Calculated properties

Task: estimate the PBE result for Hf2TiMoSi4 [Pmmm].
Answer: lattice constant a 3.699 Å, lattice constant b 4.590 Å, lattice constant c 7.551 Å, density 7.942 g/cm³ and mean distance to the nearest neighbour 2.608 Å

Q: What does PBEsol give for Ge2SiC2 [R3m]?
A: The lattice constant a is 2.976 Å, the lattice constant c is 51.05 Å, the density is 5.022 g/cm³ and the mean distance to the nearest neighbour is 2.032 Å.

Q: What does PBE+U give for SrCo3Sn4O12 [Im-3]?
A: The lattice constant a is 7.841 Å.

Q: What does PBE+U give for AsF12Ni3 [Im-3m, No. 229]?
A: The lattice constant a is 7.727 Å.

Task: estimate the PBE result for CdMg3O6Zn2 [P3m1, No. 156].
Answer: lattice constant a 3.343 Å, lattice constant c 16.12 Å, density 4.386 g/cm³, mean distance to the nearest neighbour 2.010 Å, shortest distance from Cd to its first shell of neighbours 2.167 Å and longest distance from Cd to its first shell of neighbours 2.259 Å

Q: What does LDA give for a two-dimensional structure of ClScTe (+3.6% in-plane uniaxial strain perpendicular to the shortest lattice vector)?
A: The lattice constant a is 4.253 Å, the lattice constant b is 6.145 Å, the mean distance to the nearest neighbour is 2.414 Å, the height between the outermost atoms is 5.543 Å, the shortest distance from Te to its first shell of neighbours is 2.776 Å and the longest distance from Te to its first shell of neighbours is 2.787 Å.

Q: What does PBE give for Tm2LaNi2Sn7 [Cmmm]?
A: The lattice constant a is 4.654 Å, the lattice constant b is 27.27 Å and the lattice constant c is 4.530 Å.

Q: What does PBEsol give for Al2BaO6Sn [I-42m, No. 121]?
A: The lattice constant a is 5.400 Å, the lattice constant c is 7.525 Å, the density is 6.145 g/cm³ and the mean distance to the nearest neighbour is 2.023 Å.

Q: What does PBE give for As2CaCd2 [P-3m1, No. 164] (under biaxial strain of -1.5% in the (0001) plane)?
A: The lattice constant a is 4.385 Å, the lattice constant c is 7.303 Å, the density is 5.663 g/cm³, the mean distance to the nearest neighbour is 2.781 Å, the shortest distance from Ca to its first shell of neighbours is 3.058 Å and the longest distance from Ca to its first shell of neighbours is 3.058 Å.
When unstrained As2CaCd2 (CaAl2Si2 type, P-3m1) is measured, a = 4.391, c = 7.184 Å (X-ray diffraction) and the density is 5.74 g/cm³ (X-ray density, X-ray diffraction).

Q: What does r2SCAN give for Ba3Sn2 [P43212] (-1% uniaxial strain along [001])?
A: The lattice constant a is 6.685 Å, the lattice constant c is 17.88 Å, the density is 5.399 g/cm³, the mean distance to the nearest neighbour is 3.336 Å, the shortest distance from Sn to its first shell of neighbours is 2.972 Å and the longest distance from Sn to its first shell of neighbours is 2.972 Å.

Task: estimate the LDA result for Ir2Si2Y [I4/mmm, No. 139] (external pressure of 3 GPa).
Answer: lattice constant a 3.995 Å, lattice constant c 9.785 Å, density 11.26 g/cm³, mean distance to the nearest neighbour 2.502 Å and change in volume -1.452 %
Measurements on Ir2Si2Y (ThCr2Si2-type (low-temperature polymorph), I4/mmm) at ambient pressure find a = 4.048 Å (300 K, powder XRD).

Task: estimate the PBE+D3(BJ) result for Bi3S3SbTe3 [R3m, No. 160] ([1-100] axis strained uniaxially by -1%).
Answer: lattice constant a 4.133 Å, lattice constant c 57.64 Å, density 7.126 g/cm³, mean distance to the nearest neighbour 2.904 Å, shortest distance from Bi to its first shell of neighbours 2.741 Å and longest distance from Bi to its first shell of neighbours 3.213 Å

Q: What does PBEsol give for C4HfNb2Ta [C2/m, No. 12] (under biaxial strain of -2% in the (001) plane)?
A: The lattice constant a is 10.31 Å, the lattice constant b is 3.104 Å, the lattice constant c is 5.552 Å, the density is 11.27 g/cm³, the mean distance to the nearest neighbour is 2.197 Å and the shortest distance from Nb to its first shell of neighbours is 2.187 Å.

Task: estimate the PBE result for In4P3Sb [Amm2, No. 38].
Answer: lattice constant a 4.328 Å, lattice constant b 8.681 Å, lattice constant c 12.28 Å, density 4.853 g/cm³ and mean distance to the nearest neighbour 2.617 Å

Task: estimate the r2SCAN result for CaCuP [P63/mmc] (+1.5% uniaxial strain along [0001]).
Answer: lattice constant a 4.002 Å, lattice constant c 8.010 Å, density 4.024 g/cm³, mean distance to the nearest neighbour 2.559 Å, shortest distance from Ca to its first shell of neighbours 3.057 Å and longest distance from Ca to its first shell of neighbours 3.057 Å
Experiment gives unstrained CaCuP (P63/mmc) a = 4.06, c = 7.811 Å (powder XRD).

Q: What does r2SCAN give for As2In3P [Pmm2, No. 25]?
A: The lattice constant a is 4.273 Å, the lattice constant b is 12.82 Å, the lattice constant c is 6.031 Å, the density is 5.278 g/cm³, the mean distance to the nearest neighbour is 2.598 Å and the shortest distance from P to its first shell of neighbours is 2.569 Å.

Q: What does PBEsol give for NbSi8W3 [Cmmm, No. 65] ([010] axis strained uniaxially by +1%)?
A: The lattice constant a is 4.540 Å, the lattice constant b is 7.982 Å, the lattice constant c is 9.070 Å, the density is 8.780 g/cm³, the mean distance to the nearest neighbour is 2.619 Å and the shortest distance from Si to its first shell of neighbours is 2.605 Å.

Task: estimate the PBEsol result for Pb2ZrTiO6 [I4/m] (+0.8% biaxial strain in the (001) plane).
Answer: lattice constant a 5.700 Å, lattice constant c 8.070 Å, density 8.227 g/cm³, mean distance to the nearest neighbour 2.114 Å, shortest distance from Zr to its first shell of neighbours 2.080 Å and longest distance from Zr to its first shell of neighbours 2.100 Å

Task: estimate the PBE result for H2TiZr [Pm, No. 6] (under biaxial strain of -0.75% in the (001) plane).
Answer: lattice constant a 5.679 Å, lattice constant b 3.101 Å, lattice constant c 7.870 Å, density 5.093 g/cm³, mean distance to the nearest neighbour 1.919 Å and shortest distance from Zr to its first shell of neighbours 2.005 Å

Q: What does rev-vdW-DF2 give for GaGe2SbTe5 [P3m1, No. 156] (under biaxial strain of -1.6% in the (0001) plane)?
A: The lattice constant a is 4.127 Å, the lattice constant c is 17.06 Å, the density is 6.431 g/cm³, the mean distance to the nearest neighbour is 2.911 Å, the shortest distance from Te to its first shell of neighbours is 2.761 Å and the longest distance from Te to its first shell of neighbours is 3.170 Å.

Task: estimate the PBEsol result for Ta3NbSe16I2 [F222] (-1% uniaxial strain along [001]).
Answer: lattice constant a 12.77 Å, lattice constant b 13.34 Å, lattice constant c 13.24 Å, density 6.339 g/cm³, mean distance to the nearest neighbour 2.522 Å and shortest distance from Ta to its first shell of neighbours 2.583 Å

Task: estimate the PBE result for Ta2Nb3C2N3 [Amm2].
Answer: lattice constant a 2.876 Å, lattice constant b 2.999 Å, lattice constant c 25.91 Å, density 10.50 g/cm³ and mean distance to the nearest neighbour 2.238 Å

Q: What does PBE give for CN2Nb4Si [C2/m, No. 12] (under biaxial strain of +3% in the (001) plane)?
A: The lattice constant a is 10.65 Å, the lattice constant b is 3.187 Å, the lattice constant c is 6.747 Å, the density is 6.447 g/cm³, the mean distance to the nearest neighbour is 2.206 Å and the shortest distance from C to its first shell of neighbours is 2.098 Å.

Q: What does PBEsol give for HfO5W [Pmn2_1, No. 31] ([100] axis strained uniaxially by -1.5%)?
A: The lattice constant a is 3.777 Å, the lattice constant b is 3.906 Å, the lattice constant c is 13.31 Å, the density is 7.479 g/cm³, the mean distance to the nearest neighbour is 1.891 Å and the shortest distance from W to its first shell of neighbours is 1.781 Å.